{"compound": "In2Al2P3As", "space_group": "Amm2", "method": "HSE06 hybrid DFT", "theoretical bandgap energy [eV]": 2.06}
{"compound": "LuVN2", "space_group": "P63/mmc", "method": "rev-vdW-DF2", "remark": "doubtful: the gap is so narrow that the bands may be crossed or inverted", "theoretical bandgap energy [eV]": 0.02}
{"compound": "NaLaSe2", "space_group": "R-3m", "method": "HSE06 hybrid DFT", "theoretical bandgap energy [eV]": 2.89}
{"compound": "A15 Mo3Si", "space_group": "Pm-3n", "system": "on the lattice of Ti3Si", "method": "DFT (PBEsol)", "theoretical bandgap energy [eV]": 0.00, "lab value": "unstrained Mo3Si (Pm-3n): band gap 0 eV (a metal, no gap)"}
{"compound": "gallium antimonate (GaSbO4)", "space_group": "C2/m", "system": "lattice fixed to that of ScSbO4", "method": "DFT (PBEsol)", "remark": "doubtful: two programs disagree under PBEsol", "theoretical bandgap energy [eV]": 0.46}
{"compound": "In5GaP5Sb", "space_group": "Pmm2", "method": "PBE0-1/3", "theoretical bandgap energy [eV]": 1.89}
{"compound": "Ta2AsP", "space_group": "Pmc21", "method": "HISS", "theoretical bandgap energy [eV]": 0.00}
{"compound": "CdIn4P4Se", "space_group": "R3m", "method": "r2SCAN+D3(BJ)", "theoretical bandgap energy [eV]": 0.93}
{"compound": "Cs2SrF4", "space_group": "I4/mmm", "system": "ε_biax = +1% in the (001) plane, all other strains zero", "method": "HSE06 hybrid DFT", "theoretical bandgap energy [eV]": 7.53}
{"compound": "LuPdCuSn", "space_group": "F-43m", "method": "HSE12s", "theoretical bandgap energy [eV]": 0.00}
{"compound": "Cu2Ga2Se3Te", "space_group": "C2", "system": "+1.2% shear strain between [100] and [010]", "method": "SCAN", "theoretical bandgap energy [eV]": 0.42}
{"compound": "ReSn4", "space_group": "I4/mmm", "method": "HSE12s", "theoretical bandgap energy [eV]": 0.00}
{"compound": "ordered Ga0.5Al0.5N", "space_group": "R3m", "method": "DD-r2SCANH", "theoretical bandgap energy [eV]": 4.62}
{"compound": "CuAgPb2N2O2", "space_group": "Pm", "method": "DFT (PBEsol)", "theoretical bandgap energy [eV]": 0.00}
{"compound": "CsRbHCl", "space_group": "R3m", "method": "HSE06 hybrid DFT", "theoretical bandgap energy [eV]": 4.21}
{"compound": "Sc9Hf2Zr", "space_group": "Immm", "system": "-2.25% uniaxial strain along [010]", "method": "HSEsol", "theoretical bandgap energy [eV]": 0.00}
{"compound": "stannite Cu2ZnSiTe4", "system": "(100) biaxial strain, ε = +1.2%", "method": "HSE06 hybrid DFT", "theoretical bandgap energy [eV]": 1.07, "lab value": "unstrained Cu2ZnSiTe4 (tetragonal, I-42m): band gap 1.47 eV"}
{"compound": "InSbTe2", "space_group": "P4/mmm", "method": "DFT-LDA", "theoretical bandgap energy [eV]": 0.00}
{"compound": "CsNaOsO4", "space_group": "I-4", "method": "WC", "theoretical bandgap energy [eV]": 1.11}
{"compound": "15R-ZnS", "space_group": "R3m", "system": "+2.4% uniaxial strain along [11-20]", "method": "GW (G0W0@r2SCAN)", "theoretical bandgap energy [eV]": 3.50, "lab value": "unstrained ZnS (sphalerite, F-43m): band gap 3.6 eV (at Γ)"}
{"compound": "TiAs2O6F2", "space_group": "P-3", "method": "GW (G0W0@PBEsol)", "theoretical bandgap energy [eV]": 5.43}
{"compound": "NiCuSb2", "space_group": "P-3m1", "method": "GAM", "theoretical bandgap energy [eV]": 0.00}
{"compound": "ordered Sn0.4Ge0.2Si0.4", "space_group": "R-3m", "system": "(0001) biaxial strain, ε = -1.6%", "method": "mBEEF", "theoretical bandgap energy [eV]": 0.00}
{"compound": "CrVO4-type indium phosphate", "method": "HSE06 hybrid DFT", "theoretical bandgap energy [eV]": 4.48, "lab value": "band gap 4.5 eV (orthorhombic)"}
{"compound": "RhIn", "space_group": "P63/mmc", "method": "HSE06 hybrid DFT", "theoretical bandgap energy [eV]": 0.00}
{"compound": "In4N3Sb", "space_group": "P3m1", "method": "HSEsol+SOC", "theoretical bandgap energy [eV]": 0.00}
{"compound": "GaAl3BP5", "space_group": "R3m", "system": "(0001) biaxial strain, ε = -1%", "method": "HSE06 hybrid DFT", "theoretical bandgap energy [eV]": 1.76}
{"compound": "Rb2AuAgS2", "space_group": "C2/m", "method": "HSE06 hybrid DFT", "theoretical bandgap energy [eV]": 2.49}
{"compound": "Li3Co4Ni2Ge3", "space_group": "Imm2", "method": "r2SCAN meta-GGA", "theoretical bandgap energy [eV]": 0.00}
{"compound": "HgBr2", "space_group": "Cmc21", "method": "HISS", "theoretical bandgap energy [eV]": 3.91, "lab value": "band gap 3.3 eV"}
{"compound": "HfTeF2", "space_group": "R3m", "method": "HSE06 hybrid DFT", "theoretical bandgap energy [eV]": 2.16}
{"compound": "Ba2Ag3Ga", "space_group": "Pmm2", "method": "HSE06 hybrid DFT", "theoretical bandgap energy [eV]": 0.00}